{"formula": "AuLaSb2", "sg": "P4/nmm", "case": "element: Sb", "xc": "r2SCAN, initial state alone", "mean initial-state estimate of the Sb 3d5/2 binding energy [eV]": 527.31, "range of the initial-state estimates of Sb 3d5/2 over the sites [eV]": 0.03}
{"formula": "Na3PO3Se", "sg": "R3c", "xc": "r2SCAN+rVV10", "density [g/cm³]": 3.08, "energy above competing phases [meV/atom]": -12, "cohesive energy [eV/atom]": 4.32}
{"formula": "P2S", "sg": "P3121", "xc": "optB86b-vdW", "net moment [μB/atom]": 0.00}
{"formula": "Pt3Li2B", "sg": "P4332", "xc": "r²SCAN", "density [g/cm³]": 12.95, "energy above competing phases [meV/atom]": -3, "cohesive energy [eV/atom]": 5.00, "states at Fermi level [per eV per atom]": 0.30}
{"formula": "Cu17Ni2CoZr14", "sg": "P1", "xc": "r2SCAN, from the Fermi surface", "mean plasma frequency [eV]": 1.28}
{"formula": "AlLa2Si", "sg": "Amm2", "xc": "phonons alone in PBEsol, at 300 K", "mean free path of electrons at 300 K [nm]": 2.7}
{"formula": "AuTh", "sg": "Cmcm", "xc": "r²SCAN", "largest atomic moment [μB]": 0.16, "magnetisation [T]": 0.10, "size of the spin polarisation at Fermi level [%]": 12, "lead of parallel spins over the best other order [meV per magnetic atom]": 7}
{"formula": "Al2BiS4", "sg": "P4/nnc", "xc": "HSE06", "computed least direct gap [eV]": 3.50}
{"formula": "BiSiTe3", "sg": "R-3", "experiment": "band gap 0.25 eV (infrared absorption edge)", "xc": "HSE06", "computed band gap [eV]": 1.29}
{"formula": "Chevrel-phase Mo6KS8", "case": "wavelength: 633, thickness: 10", "xc": "r²SCAN", "mean absorption of a small sphere in water from 400 to 700 nm [μm² per μm³]": 7.2, "mean absorption of a small sphere in water from 700 to 1350 nm [μm² per μm³]": 3.4, "mean ε2 of the transitions between bands from 800 to 2500 nm": 6.8}
{"formula": "AlTc2Ti", "sg": "Fm-3m", "xc": "r²SCAN", "net moment [μB/atom]": 0.00}
{"formula": "Ga5Ni2Sr", "sg": "Immm", "xc": "r²SCAN", "energy of formation [eV/atom]": -0.46}
{"formula": "GaPSeS3", "sg": "P1", "xc": "r2SCAN+rVV10", "density [g/cm³]": 3.32, "energy above competing phases [meV/atom]": 3, "cohesive energy [eV/atom]": 3.56}
{"formula": "Mo2NH", "sg": "R-3m", "xc": "PBEsol", "computed band gap [eV]": 0.00}
{"formula": "Pd2CsSe3", "sg": "R-3m", "xc": "r2SCAN+rVV10", "density [g/cm³]": 5.86, "energy above competing phases [meV/atom]": 4, "cohesive energy [eV/atom]": 3.68}
{"formula": "CsLi2P", "sg": "Pmmn", "xc": "r²SCAN", "net moment [μB/atom]": 0.00}
{"formula": "La3Cu3Sb4", "sg": "I-43d", "xc": "a learned potential, at 300 K with vibrations, on a structure that the potential relaxed and DFT didn't", "volume at 300 K with vibrations by a learned potential [Å³ per atom]": 23.70}
{"formula": "ThYP2", "sg": "R-3m", "xc": "r2SCAN, from the optical spectrum", "plasma energy of the free electrons [eV]": 4.66}
{"formula": "Sc5Pt2Bi", "sg": "I4/mcm", "xc": "r²SCAN", "spin polarisation of the current, negative for the minority spin [%]": 0.0, "lowest plasma frequency of any direction [eV]": 1.67, "highest plasma frequency of any direction [eV]": 2.05, "resistivity times mean free path [10⁻¹⁶ Ω m²]": 28.6, "resistivity times mean free path, along the best axis [10⁻¹⁶ Ω m²]": 24.5, "resistivity times mean free path, along the worst axis [10⁻¹⁶ Ω m²]": 31.2}
{"formula": "Cd4MgCa", "sg": "F-43m", "xc": "PBEsol", "density [g/cm³]": 6.20, "states at Fermi level [per eV per atom]": 0.37}
{"formula": "Zn3Rh2Y", "sg": "Cmmm", "xc": "r²SCAN", "density [g/cm³]": 8.30, "energy above competing phases [meV/atom]": 20, "states at Fermi level [per eV per atom]": 0.42}
{"formula": "Tl4K", "sg": "I4/mmm", "xc": "r2SCAN, for the best-conducting or the mean polarisation", "remark": "above a zero of ε1 at 2.32 eV that is too damped to count", "energy of the lowest plasmon for the best-conducting or the mean polarisation [eV]": 9.67}
{"formula": "ZrTiO4", "sg": "I41/amd", "xc": "r²SCAN", "computed Kane energy of the transition across the least direct gap [eV]": 0.00}
{"formula": "ThPN", "sg": "P21/m", "xc": "HSE06", "volume [Å³/atom]": 20.0}
{"formula": "CoLaC2", "sg": "Amm2", "xc": "anisotropic Eliashberg theory in PBEsol", "superconducting temperature by anisotropic Eliashberg theory [K]": 0.0}
{"formula": "BaKSb", "sg": "F-43m", "xc": "r2SCAN+rVV10", "computed Kane energy of the transition across the least direct gap [eV]": 0.18}
{"formula": "HfSeS2", "sg": "Pm", "xc": "HSE06", "computed band gap [eV]": 1.07}
{"formula": "In2GeSiO6", "sg": "P312", "xc": "a calculation of effective masses (r2SCAN on HSE06's structure, without spin-orbit coupling)", "hole mass in the lightest direction [mₑ]": 0.26, "hole mass in the heaviest direction [mₑ]": 2.48, "holes' distance to the next band at their edge [eV]": 0.98, "electrons' least distance to the next band, among the states near their edge [eV]": 3.11, "holes' least distance to the next band, among the states near their edge [eV]": 0.83, "distance from the electrons' edge to the other spin's [eV]": 0.00}
{"formula": "Sn2MgCa", "sg": "P4/mmm", "xc": "PBEsol", "density [g/cm³]": 5.08, "states at Fermi level [per eV per atom]": 0.41}
{"formula": "TeSeO4", "sg": "Ima2", "xc": "HSE06", "computed band gap [eV]": 4.19}
{"formula": "PbBa2O3", "sg": "P-1", "xc": "r2SCAN+rVV10", "computed band gap [eV]": 2.39}
{"formula": "Hg3Cs2S4", "sg": "Ibam", "xc": "r2SCAN+rVV10", "energy of formation [eV/atom]": -0.75}